First-principles data

- In2Ga2AsSb3 (Cm, monoclinic), +1% equibiaxial strain in (001): PBE0 calculated band gap 0.9 eV
- Na2AgI3 (P-3m1, trigonal), +1.6% equibiaxial strain in (0001): HSE06@PBE calculated band gap 3.6 eV
- HfTaVC3 (C2/c, monoclinic): revTPSS calculated band gap 0.0 eV
- Zr2Se3Te, sheet, in the W2Se3Te lattice: DFT-HSE06 calculated band gap 0.0 eV
- Li3SbNi2O6 (C2/c, monoclinic): HSEsol calculated band gap 2.5 eV
- 4H-Ag (P63/mmc, hexagonal), under +4.5% shear between [1-100] and [0001]: DFT-PBE calculated band gap 0.0 eV [measured: unstrained Ag (Fm-3m): band gap = 0 eV (a metal, no gap)]
- BiSbCl3I3 (P3, trigonal): HSE06@PBE calculated band gap 2.9 eV
- zinc-blende AlP (F-43m): DFT-PBE calculated band gap 1.6 eV [measured: band gap = 2.45 eV (300 K, indirect)]
- CsAuCuCl3 (Ama2, orthorhombic): DFT-r2SCAN calculated band gap 1.3 eV
- Pt6GeSi2 (P-6, hexagonal): SCAN calculated band gap 0.0 eV
- InAlO3 (Cc), +3% uniaxial strain along [010]: HSE06@PBE calculated band gap 3.7 eV
- PbSn4SeTe4 (I4mm, tetragonal): DFT-HSE06 (remark: doubtful: the step to a band edge, which was taken from another method's bands, may not hold here) calculated band gap 0.4 eV
- Ge5SiN8 (I-4, tetragonal), +1.2% equibiaxial strain in (001): PBE0@PBE calculated band gap 4.3 eV
- Ba2ZrTiO6 (Fm-3m): r2SCAN0 calculated band gap 4.9 eV [measured: Ba2ZrTiO6 (alloy, Pm-3m): band gap = 3.3 eV (diffuse reflectance)]
- GaB2As3 (P3m1, trigonal), in the AlB2As3 lattice: DFT-PBEsol calculated band gap 0.0 eV
- Sc2Fe17C3 (R-3m), +1.2% uniaxial strain along [0001]: revPBE calculated band gap 0.0 eV